Computed values

According to PBEsol, W substituting for Ta in TaNbSb2 in Imm2 (20% W) has an a of 3.690 angstrom, a b-axis length of 3.702 angstrom, a lattice parameter c of 12.02 angstrom, an average bond length at the dopant site (6 nearest neighbors) of 2.754 angstrom and a per-atom volume change ΔV/V$_0$ of -0.775 %. At the r²SCAN level, the Al$_{\mathrm{Si}}$ defect (site 1 of 2) in coesite (silicon(IV) oxide) (on 1 of 8 sublattice sites) shows an a of 7.209 angstrom, a b-axis length of 12.51 angstrom, a lattice parameter c of 7.219 angstrom, an average bond length at the dopant site (4 nearest neighbors) of 1.731 angstrom and a per-atom volume change ΔV/V$_0$ of 3.290 %. At the PBE level, the Ge$_{\mathrm{Si}}$ defect in titanium monosilicide in Cmmm, no. 65 (6.25% Ge doping) shows an a of 3.639 angstrom, a b-axis length of 4.249 angstrom, a lattice parameter c of 3.808 angstrom, an average bond length at the dopant site (12 nearest neighbors) of 2.795 angstrom and a per-atom volume change ΔV/V$_0$ of 0.845 %. At the PBE level, an atomically thin sheet of Sc$_2$Ge$_2$S$_5$ shows an a of 3.788 angstrom and an out-of-plane distance between the outermost atoms of 12.18 angstrom. According to PBEsol, TlAlPAs in P3m1, no. 156 has an a of 4.101 angstrom and a lattice parameter c of 6.819 angstrom. At the PBE level, the Hg$_{\mathrm{Li}}$ defect in half-Heusler lithium zinc nitride (on 1 of 16 sublattice sites) shows an a of 5.002 angstrom, an average bond length at the dopant site (4 nearest neighbors) of 2.411 angstrom and a per-atom volume change ΔV/V$_0$ of 4.745 %. In experiments on BN (P63mc), a = 2.55, c = 4.213 Å (w-BN, 298 K, X-ray structural analysis) and the density is 3.487 g/cm³ (wurtzite). At the PBEsol level, w-boron nitride in P6$_3$mc, no. 186 shows an a of 2.542 angstrom, a lattice parameter c of 4.205 angstrom, a mass density of 3.501 g/cm³, an average distance from each atom to its closest neighbor of 1.560 angstrom and a mean separation ⟨d⟩ between nitrogen and its 4 closest neighbors of 1.564 angstrom. At the PBEsol level, Y substituting for Lu in zircon-type LuPO4 in I41/amd (1 in 6) shows an a of 6.809 angstrom, a lattice parameter c of 5.960 angstrom, an average bond length at the dopant site (8 nearest neighbors) of 2.315 angstrom and a per-atom volume change ΔV/V$_0$ of 0.571 %. In the lab, ZnO (P63mc) shows a = 3.25, c = 5.21 Å and a density of 5.68 g/cm³ (hexagonal (6mm), single crystal). According to PBE, zinc monoxide has an a of 3.287 angstrom, a lattice parameter c of 5.306 angstrom, a mass density of 5.444 g/cm³, an average distance from each atom to its closest neighbor of 2.003 angstrom and a shortest interatomic distance of 2.003 angstrom. At the PBEsol level, the Bi$_{\mathrm{Mg}}$ defect in ordered Mg$_{0.25}$Cd$_{0.25}$Zn$_{0.5}$S in Amm2, no. 38 (on 1 of 4 sublattice sites) shows an a of 3.898 angstrom, a b-axis length of 7.834 angstrom, a lattice parameter c of 11.46 angstrom, an average bond length at the dopant site (4 nearest neighbors) of 2.768 angstrom and a per-atom volume change ΔV/V$_0$ of 2.678 %. In the lab, Pb2OFCl (Cmme) shows a = 5.729, b = 12.56, c = 5.729 Å (diffraction, on the paper's own axes). At the PBE level, Pb$_2$OFCl in Cmme, no. 67 shows an a of 5.818 angstrom, a b-axis length of 12.78 angstrom, a lattice parameter c of 5.866 angstrom, a mass density of 7.383 g/cm³, an average distance from each atom to its closest neighbor of 2.541 angstrom and a shortest interatomic distance of 2.337 angstrom. According to PBEsol, ordered Hg$_{0.5}$Zn$_{0.5}$Se$_{0.5}$Te$_{0.5}$ in R3m, no. 160 has an a of 4.286 angstrom and a lattice parameter c of 21.39 angstrom. According to PBEsol, ScCu$_3$Se$_3$ in R$\bar{3}$, no. 148 has an a of 6.728 angstrom and a lattice parameter c of 18.93 angstrom. According to PBE, aluminium antimonide in P3m1, no. 156 (ε$_{biaxial}$ = +1%, strain plane (0001)) has an a of 4.438 angstrom and a lattice parameter c of 7.202 angstrom. According to PBE+D3(BJ), zirconium chloride in P$\bar{1}$, no. 2 has an a of 6.208 angstrom, a b-axis length of 6.325 angstrom and a lattice parameter c of 7.407 angstrom. At the r²SCAN level, N substituting for O (site 2 of 4) in MgCdS2O8 in Amm2 (6.25% N) shows an a of 6.673 angstrom, a b-axis length of 6.674 angstrom, a lattice parameter c of 6.261 angstrom, a mean distance between the dopant and the closest atom of 1.585 angstrom and a per-atom volume change ΔV/V$_0$ of -1.121 %.